Computed values

MnFeAuC in P2/m | DFT-r2SCAN | near-Fermi-level density of states (DOS, window half-width ≈ 0.4 eV) 0.493 states/eV per atom | spin polarisation of the electronic states near the Fermi level -53.66 % | highest Γ-point phonon frequency of the simulation cell 657.2 cm⁻¹ | largest atomic spin magnetic moment 2.742 μ_B | ΔE_mix vs. R-3m Mn2AuC and R-3m Fe2AuC 2.467 meV per atom
Ca2SSe in R-3m, -0.75% uniaxial strain along [0001] | PBEsol on HSE06 bands with spin–orbit coupling | orientation-averaged electron mobility at 300 K 71.56 cm² V⁻¹ s⁻¹ | electron mobility along the stress direction at 300 K 71.67 cm² V⁻¹ s⁻¹ | electron mobility μe at 300 K averaged over directions normal to the stress axis 71.51 cm² V⁻¹ s⁻¹ | directionally averaged hole mobility at 300 K 36.35 cm² V⁻¹ s⁻¹ | hole mobility parallel to the applied stress at 300 K 25.86 cm² V⁻¹ s⁻¹ | mean transverse hole mobility μh (⊥ loading axis, T = 300 K) 41.59 cm² V⁻¹ s⁻¹
CaPbTe2 in R-3m | PET-OMAD-S (machine-learned potential) | bulk modulus B0 35 GPa
Sn2O3 in P2_1/c, No. 14, biaxial ε∥ = -2.25%, (001) plane | DFT-r2SCAN (remark: without LO-TO splitting) | highest Γ-point phonon frequency 660 cm⁻¹
ZrCuSn in P-6m2, No. 187 | TM | average volume per atom 18.4 Å³/atom
Pb2Ge3 in R3m, No. 160 | DFT (LDA) (remark: doubtful: it includes the strain energy of another functional's geometry) | ΔHf 0.24 eV/atom
ilmenite ZnSnO3 | GLLB-SC | calculated lowest direct band-gap energy E_dir 3.542 eV; vs measured: optical gap = 3.7 eV (at an unstated temperature, by optical absorption)
NbZn2Ga in P4/mmm, No. 123, -0.75% uniaxial deformation along [100] | BEEF-vdW | average volume per atom 15.5 Å³/atom